| formula | symmetry | system | method | remark | result | expt. |
|---|---|---|---|---|---|---|
| CuTiO$_2$(TeO$_3$) | P2$_1$2$_1$2$_1$ | - | r²SCAN+rVV10 | - | density 5.63 g/cm³; energy above competing phases 42 meV/atom; cohesive energy 5.08 eV/atom | - |
| chromium vanadium fluoride CrVF$_7$ | C2 | - | r²SCAN+U+rVV10 | - | largest atomic moment 2.39 μB; magnetisation 0.00 T; lead of parallel spins over the best other order -2 meV per magnetic atom | - |
| aluminum molybdenum telluride Al$_2$MoTe$_4$ | P422 | - | r²SCAN+rVV10 | - | formation energy -0.34 eV per atom | - |
| iron cobalt boride Fe$_2$Co$_2$B | Pmmn | - | r2SCAN meta-GGA | - | volume 10.0 Å³ per atom | - |
| strontium lanthanum tungsten nitride Sr$_3$LaWN$_5$ | P2/c | - | r2SCAN meta-GGA | - | net magnetic moment 0.00 μB per atom | - |
| nickel hafnium oxide Ni$_3$HfO$_5$ | P2$_1$/m | - | r²SCAN+U | - | largest atomic moment 1.67 μB; magnetisation 0.00 T; lead of parallel spins over the best other order -96 meV per magnetic atom | - |
| hafnium titanium carbide HfTi$_2$C$_2$ | R$\bar{3}$m | (01$\bar{1}$5) surface | r2SCAN meta-GGA | - | work function 3.73 eV | - |
| CsIBr2 | Pnma | (110) surface | r²SCAN+rVV10 | - | surface energy 0.20 J/m² | - |
| 2H-NbSe2 | P63/mmc | - | r2SCAN meta-GGA | - | formation energy -1.01 eV per atom | - |
| platinum indium arsenide Pt$_3$InAs$_5$ | P2$_1$/c | - | r²SCAN+rVV10 | - | volume 18.7 Å³ per atom | - |
| Ca$_2$Al$_2$SiO$_6$(OH)$_2$ | I$\bar{4}$2m | - | r2SCAN meta-GGA | - | shear modulus 50 GPa; Young's modulus 129 GPa | - |
| LiSc4AlSe8 | F-43m | - | G0W0 with spin-orbit coupling | - | calculated band gap 1.95 eV | - |
| lithium iron cobalt arsenide Li$_4$Fe$_3$CoAs$_4$ | P$\bar{4}$2m | double counting: fixed, bands: r2scan, kelvin: 600 | r²SCAN+DMFT at 600 K with a fixed double counting, paramagnetic | - | paramagnet's gap by DMFT 0.0 eV | - |
| magnesium platinum molybdenum oxide MgPtMoO$_6$ | P6$_3$22 | - | r2SCAN meta-GGA | - | net magnetic moment 0.00 μB per atom | - |
| potassium calcium yttrium telluride K$_2$CaY$_2$Te$_5$ | R3m | - | r²SCAN+rVV10 | - | formation energy -1.68 eV per atom | - |
| iron scandium ruthenium oxide FeScRuO$_5$ | Cc | - | r²SCAN+U | - | volume 11.1 Å³ per atom | - |
| Mg2Zr5O12 | P-1 | - | r2SCAN meta-GGA | - | formation energy -3.54 eV per atom | - |
| niobium chromium carbide Nb$_2$Cr$_4$C$_3$ | C2/m | - | r2SCAN meta-GGA | - | volume 12.3 Å³ per atom | - |
| calcium nickel tin nitride CaNiSnN$_2$ | R3m | no spin | r2SCAN meta-GGA | - | density 5.81 g/cm³; cohesive energy 4.16 eV/atom; states at Fermi level 0.636 per eV per atom | - |
| thallium lead bismuth oxide TlPb$_2$BiO$_4$ | Cmm2 | - | HSE06, with r²SCAN's spin-orbit correction | - | calculated band gap in the cell 1.77 eV | - |
| cubic nickel diselenide | - | - | r²SCAN+rVV10 | - | formation energy -0.35 eV per atom | formation enthalpy -0.3762 eV/atom (298 K, quoted from Gmelin's Handbook of Inorganic Chemistry) |
| tetragonal barium carbodiimide | - | - | r2SCAN meta-GGA | - | net magnetic moment 0.00 μB per atom | - |
| Ge$_2$ClF$_3$(100) | P2$_1$3 | - | r2SCAN meta-GGA | perhaps lowered by a distortion | surface energy 0.12 J/m² | - |
| Ag2TaNbTe5 | P-1 | - | r²SCAN+rVV10 | - | formation energy -0.31 eV per atom | - |